Q: What does HSE give for tetragonal Ni5RuAl3Te (space group P4/nmm, No. 129)?
A: The E_f is -0.52 eV atom⁻¹.

Task: estimate the HSE06+D3 result for HgZn(SH)SCl (space group P21/m).
Answer: E_f -0.60 eV atom⁻¹

Q: What does r2SCAN+rVV10 give for a (01-14)-oriented surface of trigonal Ag2Cu2Te3I2 (space group P-3m1, No. 164) (remark: perhaps lowered by a distortion)?
A: The surface energy is 0.27 J/m².

Q: What does r²SCAN give for trigonal Y5Cu4Bi3 (space group P-3m1, No. 164)?
A: The theoretical band gap is 0.00 eV.

Q: What does r2SCAN, with faces that a learned potential relaxed and DFT didn't give for tetragonal LiZnTlGeP4 (space group I-4, No. 82) (face: (0 0 1))?
A: The formation energy of a 5 nm nanoparticle from MLIP-relaxed slabs (no DFT relaxation) is -0.127 eV atom⁻¹.

Task: estimate the r2SCAN+rVV10 result for KAgMgSnO4 (space group P21/c).
Answer: D_calc 5.56 g/cm^3, energy relative to the most stable decomposition products 6 meV per atom and cohesive energy of the solid 4.46 eV atom⁻¹

Task: estimate the r²SCAN result for cubic Lu2Si2O7 (space group Fd-3m, No. 227).
Answer: E_f -3.37 eV atom⁻¹

Task: estimate the r²SCAN result for trigonal K3V5O14 (space group P31m, No. 157).
Answer: cell volume per atom 14.9 Å³ per atom
When it is measured, the volume is 14.72 Å³/atom (100 K, diffraction).

Q: What does r²SCAN give for rhombohedral Ti3Fe3Al2 (space group R-3m, No. 166)?
A: The D_calc is 5.26 g/cm^3, the energy relative to the most stable decomposition products is 71 meV per atom, the cohesive energy of the solid is 4.68 eV atom⁻¹ and the electronic DOS g(EF) is 0.66 per eV per atom.

Q: What does r²SCAN give for monoclinic CdSi12O24 (space group Cm, No. 8)?
A: The theoretical band gap is 3.60 eV.

Task: estimate the HSE result for tetragonal Mg4(SO4)3(SeO4) (space group P-4m2, No. 115).
Answer: theoretical band gap 6.15 eV

Task: estimate the r²SCAN result for tetragonal PbSiC2 (space group I-42d, No. 122).
Answer: E_f 0.61 eV atom⁻¹

Q: What does r²SCAN give for Pt2Zn (space group P-3m1)?
A: The net magnetic moment μ is 0.00 μB per atom.

Q: What does r²SCAN give for a (110)-oriented surface of tetragonal Ca9Ru2O9 (space group I4/mmm, No. 139)?
A: The surface energy is 0.80 J/m².

Q: What does r²SCAN give for a (100)-oriented surface of monoclinic Ca4La2Ga5Hf2Si4BO28 (space group C2, No. 5) (against: SiC)?
A: The ionization energy (IE) calculated with a semilocal XC functional is 7.17 eV and the semilocal electron affinity χ = E_vac − EC is 2.35 eV.

Task: estimate the r²SCAN result for a (001)-oriented surface of monoclinic ordered PtGe0.5Si0.5 (space group P2_1/m, No. 11).
Answer: workfunction 4.73 eV